DFT-r2SCAN gives AgInSnTeSe3 in P1 an energy of formation of -0.4 eV per atom.

DFT-PBEsol gives GaAuZr₄N₂ in No. 187 an energy of formation of -1.2 eV per atom.

DFT-HSE06 predicts that Ga₂RhMg₃ in No. 71 (+2% uniaxial strain along [100], other dimensions held) (remark: doubtful: it relaxed to a cell whose proportions differ from the given one's by over 8%) has a calculated band gap of 0.0 eV.

rSCAN predicts that PtK₂F₆ in No. 225 (remark: doubtful: it includes the strain energy of another functional's geometry) has an energy of formation of -2.4 eV per atom. In experiments on PtK2F6 (P-3m1), the formation enthalpy is -2.367 eV per atom (at 298 K, by solution calorimetry).

DFT-r2SCAN predicts that CdMgSeTe in No. 160 (at 3 GPa) has a lattice constant a of 4.340 Å, a lattice constant c of 21.29 Å, a density of 4.925 g/cm³, a mean distance to the nearest neighbour of 2.631 Å, a shortest distance from Mg to its first shell of neighbours of 2.581 Å and a longest distance from Mg to its first shell of neighbours of 2.743 Å.

SCAN+rVV10 gives Al₂Ag₂La in No. 139 (+1.5% biaxial strain in the (110) plane, other dimensions held) a density of states within about 0.2 eV of the Fermi level of 0.591 states/eV per atom, an energy relative to the unstrained cell of 5.339 meV/atom and a mean in-plane stress, positive in tension of 2.625 GPa.

SevenNet-l3i5 (machine-learned potential) gives BeCd₄S₅ in No. 119 a lowest optical phonon at the zone centre (negative if imaginary) of 37.17 cm⁻¹.

DFT-r2SCAN gives Tl₂TeSeO₆F₂ in No. 6 a density of 6.216 g/cm³, a mean distance to the nearest neighbour of 1.934 Å, a lattice constant a of 4.486 Å, a lattice constant b of 7.086 Å, a lattice constant c of 6.376 Å and a β of the conventional cell of 99.03 °.

DFT-HSE06 gives Bi₂Mg₂Sr in No. 139 (+2% biaxial strain in the (001) plane, other dimensions held) a lowest optical phonon at the zone centre (negative if imaginary) of 37.59 cm⁻¹.

DFT-HSE06 predicts that Fe₃SnGe₂ in No. 191 (-1.5% uniaxial strain along [11-20]) has a volume of 17 Å³ per atom.

PET-OMAD-S (machine-learned potential) predicts that NiCaBN in No. 129 has a bulk modulus of 137 GPa.

r²SCAN+rVV10 gives GeI₂ in No. 156 a volume of 36 Å³ per atom. When GeI2 (P-6m2) is measured, the volume is 32.94 Å³/atom (diffraction).

DFT-PBEsol gives RuIr₅ in No. 123 a resistivity from phonons at 300 K (in the basal plane) of 5.402 μΩ cm, a resistivity from phonons at 300 K (along c) of 6.629 μΩ cm, an electron-phonon coupling constant λ of 0.420 and an electrons' mean free path at 300 K of 7.942 nm.

DFT-PBEsol predicts that LiSiNO in No. 160 has a static permittivity of 7.

optB88-vdW gives Ca₂SrBaN₈ in No. 3 a volume of 15 Å³ per atom.

AM05 gives FeLiSeS in No. 24 (remark: not the ground state; doubtful) an energy of formation of -0.5 eV per atom.

M06-SX gives HgZnTe2 in R3m a calculated band gap of 0.9 eV.

OFR2 predicts that AlGaB₂N₄ in No. 38 (-0.8% biaxial strain in the (001) plane) has a volume of 8 Å³ per atom.

MN12-SX predicts that Au₂Cs₃I in No. 71 has a calculated band gap of 2.8 eV.

DFT-r2SCAN predicts that BaMg₂SbBi in No. 156 has a hole mass (harmonic mean over directions) of 0.221 m_e.

DFT-r2SCAN gives ordered Cd₀.₅Hg₀.₅Te in No. 115 a volume of 35 Å³ per atom.

optB88-vdW gives AlPd₂La in No. 166 a volume of 21 Å³ per atom.

PET-OMat-S (machine-learned potential) predicts that Mo₄W₃Ta in No. 47 (+1.5% biaxial strain in the (100) plane, other dimensions held) has a lowest optical phonon at the zone centre (negative if imaginary) of 93.82 cm⁻¹.

DFT-HSE06 gives TiW₂Nb₂Ta in No. 65 a calculated band gap of 0.0 eV.

MACE-MPA-0 (machine-learned potential) predicts that Na₂K₃RbAs₂ in No. 156 has a lowest optical phonon at the zone centre (negative if imaginary) of 49.95 cm⁻¹.

DFT-PBEsol predicts that NaCl₂ in No. 139 has a lowest optical phonon at the zone centre (negative if imaginary) of 34.30 cm⁻¹.

DFT-HSE06 predicts that WNbSi in No. 69 (on the lattice of HfWSi) has a density of states within about 0.2 eV of the Fermi level of 0.595 states/eV per atom.

DD-RSH-CAM gives NbY₂KO₆ in No. 146 a calculated band gap of 6.9 eV.

r²SCAN+rVV10 gives PtSn₂Se₃S₃ in No. 1 a hole mass (harmonic mean over directions) of 0.489 m_e, a highest zone-centre vibration of the computed cell of 318.6 cm⁻¹ and an energy of mixing from Sn2PtSe6 and Sn2PtS6 in the P-31m structure of 3.280 meV/atom.

DFT-PBEsol gives In₂NAs in No. 156 (-3% biaxial strain in the (10-10) plane) a volume of 21 Å³ per atom.

DFT-PBEsol predicts that Be₄HgSe₄Te in No. 44 has a static permittivity of 12.

DFT-r2SCAN predicts that GaAlTe3 in R3c has a shear modulus (Hill average) of 19.30 GPa, a Young's modulus (Hill average) of 51.93 GPa, an elastic constant C11 of 90.02 GPa, an elastic constant C12 of 48.80 GPa, an elastic constant C13 of 32.18 GPa and an elastic constant C33 of 98.00 GPa.